DFT results

compound & space group & theory & result & experiment \\
\hline
Ca$_{2}$MnRuO$_{6}$ & P2$_{1}$/c, monoclinic & r2SCAN+U & magnetization M 0.10 μ_B/atom & - \\
Zr$_{2}$Ni$_{4}$AlSb & P$\bar{3}$m1, trigonal & DFT-r2SCAN & ħω_p 3.45 eV; RMS Fermi velocity 3.56 ×10⁵ m/s; product of resistivity and mean free path 15.8 ×10⁻¹⁶ Ω m²; smallest intraband plasma frequency 1.93 eV; largest principal plasma frequency 4.00 eV; ρλ product along the best axis 12.4 ×10⁻¹⁶ Ω m² & - \\
Li$_{3}$Cu$_{3}$MnO$_{8}$ & R$\bar{3}$m, rhombohedral & r2SCAN shifted to the HSE06 gap & calculated onset–gap separation (E$_{onset}$ − E$_{gap}$) 0.48 eV; energy at which direct absorption first reaches 10 per micrometre 2.93 eV; direct absorption coefficient at 589 nm 0.00 per μm; η$_{max}$ of an ideal 0.5 μm thick solar cell (direct transitions only) 6.7 % & - \\
AgIn & C2/m, monoclinic & DFT-r2SCAN & ħω_p 7.55 eV; RMS Fermi velocity 12.6 ×10⁵ m/s; product of resistivity and mean free path 11.3 ×10⁻¹⁶ Ω m²; smallest intraband plasma frequency 7.37 eV; largest principal plasma frequency 7.76 eV; ρλ product along the best axis 10.6 ×10⁻¹⁶ Ω m² & - \\
CaAuZnGa$_{2}$ & Imm2, orthorhombic & DFT-r2SCAN & main component V$_{zz}$ of the EFG tensor at Ca 1.92 ×10²¹ V/m²; asymmetry parameter η of the Ca EFG tensor 0.06; Ca quadrupolar coupling magnitude 1.89 MHz; highest Ca NQR frequency 0.405 MHz; main component V$_{zz}$ of the EFG tensor at Zn -1.51 ×10²¹ V/m²; asymmetry parameter η of the Zn EFG tensor 0.61 & - \\
Sc$_{8}$NSe$_{4}$S$_{3}$ & R$\bar{3}$m, rhombohedral & DFT-r2SCAN & ε$_{1}$ at 633 nm -2.5; ε$_{2}$ at 633 nm 7.7 & - \\
Sc$_{3}$Te$_{4}$ & R3m, rhombohedral & r2SCAN+rVV10 & imaginary dielectric function ε$_{2}$ (interband only) at 3 eV 11; imaginary dielectric function ε$_{2}$ (interband only) at 5 eV 6.5 & - \\
BaPt$_{2}$Zn$_{3}$ & C2/m, monoclinic & DFT-r2SCAN & imaginary dielectric function ε$_{2}$ (interband only) at 3 eV 11; imaginary dielectric function ε$_{2}$ (interband only) at 5 eV 4.6 & - \\
La5CO4 & Immm & DFT-r2SCAN & shear modulus G 64.4 GPa; elastic modulus 164 GPa; Poisson ratio (ν) 0.28; crystallographic density D$_{x}$ 7.16 g cm⁻³; bulk modulus B 122 GPa; universal anisotropic index 0.26 & - \\
Sc$_{2}$ZrS$_{3}$ & P6$_{3}$/mmc, hexagonal & DFT-r2SCAN & volume-normalized absorption cross section of a small nanosphere in water (400–700 nm) 42 μm²/μm³; volume-normalized absorption cross section of a small nanosphere in water (700–1350 nm) 5.1 μm²/μm³ & - \\
CaMgAuAl & C2/m & DFT-r2SCAN & shortest Au–Al distance 2.63 angstrom; shortest Mg–Au distance 2.79 angstrom; shortest Ca–Au distance 2.97 angstrom & - \\
indium sulfide & I4$_{1}$md, tetragonal & DFT-HSE06 & calculated VBM–CBM gap 2.88 eV & In2S3 (β, I41/amd): band gap = 2.0 eV (direct) \\
Ba$_{2}$La$_{3}$Te$_{6}$ & C2/m, monoclinic & r2SCAN+rVV10 & shear modulus G 18.7 GPa; elastic modulus 47.4 GPa; Poisson ratio (ν) 0.27; crystallographic density D$_{x}$ 5.41 g cm⁻³; bulk modulus B 34.2 GPa; universal anisotropic index 1.7 & - \\
Ba$_{2}$Pt$_{4}$AgAs$_{3}$ & P$\bar{4}$m2, tetragonal & DFT-r2SCAN & free-carrier plasma energy without interband screening 3.98 eV; minimum unscreened plasma energy over polarizations 3.26 eV; lowest bulk plasmon energy 12.48 eV; opaque-surface solar absorptance α$_{sol}$ 50 %; fraction of daylight transmitted by a 10-nm-thick film 31 %; width of the hyperbolic frequency range 0.00 eV & - \\
Sc$_{4}$Rh$_{2}$Ag & R$\bar{3}$m, rhombohedral & DFT-r2SCAN & worst-axis ρ$_{0λ}$ 15.3 ×10⁻¹⁶ Ω m² & - \\
Li2MgMn3O8 & P4332 & r2SCAN+U & μ$_{0M}$ 0.77 T & net moment = 0.643 μB/atom (roughly, at 1.8 K, by magnetisation measurements, on a polycrystal) \\
CmZnPO & R$\bar{3}$m, rhombohedral & r2SCAN shifted to the HSE06 gap & n(0) 2.87; ε$_{∞}$ 8.22; RI at 589 nm 3.16; birefringence Δn at long wavelengths 0.056; birefringence Δn at 589 nm 0.105; energy at which direct absorption first reaches 1 per micrometre 2.51 eV & - \\
LaScSi$_{3}$ & Cmcm, orthorhombic & DFT-r2SCAN & La 5d contribution to N(E$_{F}$) in states per eV per La atom 0.40; La 4f contribution to N(E$_{F}$) in states per eV per La atom 0.13; Sc 3d contribution to N(E$_{F}$) in states per eV per Sc atom 0.59; Si 3p contribution to N(E$_{F}$) in states per eV per Si atom 0.22 & - \\
Pt2SnSi & Pmmn & DFT-r2SCAN & width of the hyperbolic frequency range 0.00 eV; average interband ε₂ between 800 and 2500 nm 28 & - \\
Co2NiSb6 & P-31m & DFT-r2SCAN & Ni quadrupolar coupling magnitude 9.49 MHz; highest Ni NQR frequency 4.75 MHz; main component V$_{zz}$ of the EFG tensor at Sb 21.6 ×10²¹ V/m²; asymmetry parameter η of the Sb EFG tensor 0.21; Sb quadrupolar coupling magnitude 284 MHz; highest Sb NQR frequency 84.3 MHz & - \\
Fe$_{6}$Co & R$\bar{3}$, rhombohedral & DFT-r2SCAN & volume-normalized absorption cross section of a small nanosphere in water (400–700 nm) 15 μm²/μm³; volume-normalized absorption cross section of a small nanosphere in water (700–1350 nm) 5.9 μm²/μm³ & - \\
ordered Rb$_{2}$Sn$_{0.5}$Ge$_{0.5}$Se$_{3}$ & P1, triclinic & r2SCAN+rVV10 & electron DOS mass m$_{de}$ 1.7 m_0; N$_{c}$ at 300 K 5.7e+19 per cm³; CB1–CB2 separation 0.31 eV; effective mass of holes 3.2 m_0; hole DOS effective mass 6.3 m_0; effective density of states in the valence band at 300 K 3.9e+20 per cm³ & - \\
Sc$_{3}$Cu$_{2}$Ge$_{4}$ & C2/m, monoclinic & DFT-r2SCAN & reflectivity at 450 nm 49 %; reflectivity at 550 nm 52 %; reflectivity at 633 nm 50 %; reflectivity at 650 nm 50 % & - \\
MgIrCuAl & F$\bar{4}$3m, cubic & DFT-r2SCAN & electronic density of states at the Fermi level N(E$_{F}$) 0.33 per eV per atom & - \\
CH$_{2}$O$_{2}$·HF & Pnma, orthorhombic & r2SCAN+rVV10 shifted to the HSE06 gap & energy at which direct absorption first reaches 1 per micrometre 7.74 eV; calculated onset–gap separation (E$_{onset}$ − E$_{gap}$) 0.21 eV; energy at which direct absorption first reaches 10 per micrometre 8.19 eV; direct absorption coefficient at 589 nm 0.00 per μm; η$_{max}$ of an ideal 0.5 μm thick solar cell (direct transitions only) 0.0 % & - \\
TaBSe & R-3m & r2SCAN+rVV10 & volume-normalized absorption cross section of a small nanosphere in water (400–700 nm) 11 μm²/μm³; volume-normalized absorption cross section of a small nanosphere in water (700–1350 nm) 4.8 μm²/μm³ & - \\
KAg2MnBr6 & P1 & r2SCAN+U+rVV10 & Néel temperature 12 K; magnetic ordering temperature in the mean-field approximation 39 K; Θ$_{CW}$ -15 K; spin-wave bandwidth 6.6 meV; highest magnon speed 4.4 km s⁻¹ & - \\
iron arsenide & P6$_{3}$/mmc, hexagonal & DFT-r2SCAN & shortest Fe–As distance 2.49 angstrom & - \\
YNiPd$_{2}$Ga$_{4}$ & R$\bar{3}$m, rhombohedral & DFT-r2SCAN & average Bader volume of Y 16.5 Å³; average Bader volume of Ni 12.6 Å³; average Bader volume of Pd 19.8 Å³; average Bader volume of Ga 15.5 Å³ & - \\
ordered Cs$_{0.5}$Na$_{0.5}$ZnBr$_{3}$ & C2/c, monoclinic & r2SCAN+rVV10 & main component V$_{zz}$ of the EFG tensor at Cs 2.67 ×10²¹ V/m²; asymmetry parameter η of the Cs EFG tensor 0.49; Cs quadrupolar coupling magnitude 0.222 MHz; highest Cs NQR frequency 0.046 MHz; main component V$_{zz}$ of the EFG tensor at Na -0.42 ×10²¹ V/m²; asymmetry parameter η of the Na EFG tensor 0.62 & - \\
NdNiSb2 & P4/nmm & DFT-r2SCAN & ε$_{1}$ at 633 nm -0.58; ε$_{2}$ at 633 nm 10 & - \\
Y2Ag5Al5 & Pmmm & DFT-r2SCAN & ε$_{1}$ at 633 nm 4.8; ε$_{2}$ at 633 nm 21 & - \\